Simulation summary

[HSE06] cubic C53Si (space group F-43m, No. 216): calculated energy gap = 4.99 eV
[r2SCAN+rVV10] hexagonal LaBr3 (space group P63/m): E_f = -2.30 eV per atom [measured: formation enthalpy = -907.3 kJ/mol, or -2.351 eV/atom (powder, 298.15 K, solution calorimetry in HCl)]
[r2SCAN+rVV10] tetragonal Ag8B7BeGdHg15Se32 (space group P-4, No. 81): calculated energy gap = 0.42 eV
[r2SCAN] monoclinic F7KMgZr (space group P21/c, No. 14): total magnetic moment per atom = 0.00 μB per atom
[HSE06] Be2Ga5P5Se2 (space group Imm2): total magnetic moment per atom = 0.00 μB per atom
[HSE06] orthorhombic CsNb3O8 (space group Cmcm, No. 63): calculated smallest valence-to-conduction band separation at the same k-point = 4.40 eV, calculated electronic band gap Eg with SOC included = 4.13 eV, ρ = 4.55 g/cm^3, ΔE vs. competing phases = -20 meV atom⁻¹
[r2SCAN+U] Ca8AlV3O16 (space group P-1), (001) surface, on: anion: E_ads(H) on an anion = -0.79 eV
[r2SCAN] MgZn2O3 (space group Cmc21), (010) surface: r2SCAN E_ads(H2, molecular) = -0.22 eV
[r2SCAN+rVV10] pyrochlore O7Y2Zr2(211) slab (remark: a learned potential puts a cut that couldn't be used 0.28 J/m² lower): electron affinity at the semilocal level = 1.84 eV, VBM depth below vacuum (semi-local functional) = 5.18 eV
[r2SCAN] hexagonal O6ReW (space group P6/mmm, No. 191): ρ = 6.59 g/cm^3, ΔE vs. competing phases = 63 meV atom⁻¹, E_coh per atom = 6.05 eV per atom, N(EF) = 0.30 per eV per atom
[r2SCANh] Ag15InAl16Te8S24 (space group P1) (remark: with spin-orbit coupling): ΔE vs. competing phases = 66 meV atom⁻¹
[r2SCAN+rVV10] tetragonal CuNa2Ni4Sn3 (space group I4/mmm, No. 139): volume per atom = 17.4 A^3/atom
[r2SCAN+rVV10] monoclinic ordered Hf0.25Ti0.75O2 (space group P2/c, No. 13): bulk modulus = 196 GPa
[r2SCAN+rVV10] orthorhombic N4SiSnZn2 (space group Pna21, No. 33): E_f = -0.58 eV per atom
[r2SCAN+rVV10] Mg4In4SiTe12 (space group I-4): bulk modulus = 29 GPa
[r2SCAN] hexagonal In5IrSm3 (space group P-62m, No. 189) (remark: 4f levels left out): calculated energy gap = 0.00 eV
[r2SCANh] triclinic AgLi11Nb4O48Te8Zr4 (space group P1, No. 1): calculated energy gap = 2.97 eV
[r2SCAN] trigonal AlC16Si14V (space group P3m1, No. 156): ρ = 3.27 g/cm^3, E_coh per atom = 6.32 eV per atom
[r2SCAN] orthorhombic CoLa3 (space group Pnma, No. 62): ρ = 6.60 g/cm^3, ΔE vs. competing phases = 25 meV atom⁻¹, E_coh per atom = 4.15 eV per atom, N(EF) = 0.94 per eV per atom
[HSE06] monoclinic CaHf6Li18Mg2N24Zr6 (space group C2/m, No. 12): calculated electronic band gap Eg with SOC included = 2.00 eV
[r2SCAN] rhombohedral N6Ti7 (space group R-3, No. 148): ρ = 5.26 g/cm^3, ΔE vs. competing phases = 3 meV atom⁻¹, E_coh per atom = 6.60 eV per atom, N(EF) = 0.36 per eV per atom
[HSE06] La3AgO6 (space group P2/m): calculated energy gap = 2.46 eV
[r2SCAN] half-Heusler InLiSn(310) slab: surface formation energy = 0.67 J/m²
[r2SCAN] ScTaO4 (space group I41md), (100) surface: surface formation energy = 0.92 J/m²